First-principles data

Compound; Space group; Case; Functional; Remark; Result; experiment
zircon-type LuPO4; I41/amd; +3% uniaxial strain along [001]; r2SCAN; -; volume per atom 11.6 Å3/atom; unstrained LuPO4 (I41/amd): volume 11.44 Å³/atom (298 K, diffraction)
Cd3Au3Ag2; C2/m; -; MACE-MPA-0 (machine-learned potential); -; volume per atom 19.0 Å3/atom; -
SnPtS2Se2; C2/m; -0.8% uniaxial strain along [001]; r²SCAN+D3(BJ); -; frequency of the lowest Γ-point optical mode (negative values denote imaginary frequencies) 87.44 cm⁻¹; -
Li2MnSnSe4; I-4; -3% biaxial strain in the (001) plane; HSE06; -; "unit-cell parameter a 5.791 angstrom; lattice parameter c 11.96 angstrom; crystallographic density Dx 4.168 g/cm^3; average nearest-neighbour interatomic distance 2.527 angstrom; minimum first-shell coordination distance d_min of Mn 2.550 angstrom; longest Mn bond length in the first coordination shell 2.550 angstrom"; unstrained Li2MnSnSe4 (orthorhombic): density 4.126 g/cm³ (calculated from X-ray cell)
Al5PAsSb3; Imm2; at 1 GPa; HSE06; -; volume per atom 25.7 Å3/atom; -
TiWNiAl; F-43m; -; PBEsol; -; frequency of the lowest Γ-point optical mode (negative values denote imaginary frequencies) 162.6 cm⁻¹; -
ScTaO4; I41md; on the lattice of IrTaO4; TASK; -; calculated lowest direct bandgap 4.585 eV; -
CaAg2; Imma; -; HSE06; -; volume per atom 23.9 Å3/atom; volume 23.05 Å³/atom (diffraction)
CuGaI4; I-4; -; HSE06; -; calculated E_gap 3.19 eV; -
ZrSnSe2Te2; P2/m; -; HSE06; -; density of states within about 0.2 eV of the Fermi energy 0.229 states/eV per atom; -
Y4P3Sb; Cmmm; -; HSE06; -; density of states within about 0.2 eV of the Fermi energy 0.067 states/eV per atom; -
Mg3SnS4; P4/mmm; +3.6% shear strain between [100] and [001]; PBEsol+D3(BJ); -; density of states within about 0.2 eV of the Fermi energy 0.023 states/eV per atom; -
TeP2O6F2; P-3; -; r²SCAN+D3(BJ); -; E_f -2.08 eV atom⁻¹; -
Hf2TaV3C4; C2; -; PBEsol; doubtful: it relaxed to a cell whose proportions differ from the given one's by over 8%; bulk elastic modulus 217 GPa; -
ScLi2Sb; P4/mmm; on the lattice of ScAg2Sb; rev-vdW-DF2; -; "density of states within about 0.2 eV of the Fermi energy 0.331 states/eV per atom; average band velocity magnitude at EF 3.914 10⁵ m/s"; -
SiTe2; I-42d; -; LDA; doubtful: it relaxed to a cell whose proportions differ from the given one's by over 8%; calculated E_gap 0.52 eV; -
MgHg4STe4; I-4m2; +1.5% biaxial strain in the (001) plane; PBEsol; -; "strain-induced change in total energy 1.686 meV per atom; average in-plane stress (σxx + σyy)/2 (tensile > 0) 0.547 GPa"; -
Na3TaSeS3; Cm; -; r2SCAN; doubtful; hole eff. mass (directional harmonic avg.) 2.168 m₀; -
La4RuCu; Cmmm; -; PBEsol; -; E_f -0.01 eV atom⁻¹; -
Ag2CdSiSe3Te; Cm; -3% biaxial strain in the (100) plane; DD-PBE0; -; calculated lowest direct bandgap 1.111 eV; -
Ga2AlP2As; Imm2; +3% biaxial strain in the (010) plane, other dimensions held; r2SCAN; -; "average nearest-neighbour interatomic distance 2.413 angstrom; minimum first-shell coordination distance d_min of As 2.487 angstrom; longest As bond length in the first coordination shell 2.489 angstrom"; -
HgZn7S6Te2; P3m1; -; HSE06; -; calculated lowest direct bandgap 0.941 eV; -
rutile IrO2; -; +3% uniaxial strain along [001], other dimensions held; r2SCAN; -; electrical resistivity at 300 K 9.4 μΩ·cm; unstrained IrO2 (P42/mnm): resistivity 50 μΩ cm (300 K)
Mg2NiAg; Fm-3m; -; MACE-MPA-0 (machine-learned potential); -; "G_Hill 21.61 GPa; modulus of elasticity (Hill average) 58.70 GPa; stiffness matrix element C11 78.44 GPa; stiffness matrix element C12 63.99 GPa; stiffness matrix element C44 43.18 GPa; Poisson's ratio (Voigt–Reuss–Hill average) 0.358"; -
Mo3IrRuAl3; P3m1; -; PET-OMAD-S (machine-learned potential); -; volume per atom 15.3 Å3/atom; -
Ga2AlP3; Cmc21; -; r2SCAN; -; E_f -0.59 eV atom⁻¹; -
LiKSO4; I-4; -; HSE06; -; conduction-band effective mass 0.63 m₀; -
Fe2Zn2OTe3; C222; -; r2SCAN; doubtful: it relaxed to a cell whose proportions differ from the given one's by over 8%; E_f -0.34 eV atom⁻¹; -
TiMoGeC3; P3m1; +0.8% biaxial strain in the (0001) plane; r2SCAN; -; volume per atom 12.8 Å3/atom; -
GaAl2As3; I-4m2; on the lattice of GaAl2P3; HSE06; -; calculated E_gap 1.87 eV; -
HgPb3STe3; R3m; -; PBEsol; -; hole eff. mass (directional harmonic avg.) 0.236 m₀; -
BaSrMg4Au2Ag2; Amm2; -; r2SCAN; -; average nearest-neighbor distance around Sr (CN = 16) 3.660 angstrom; -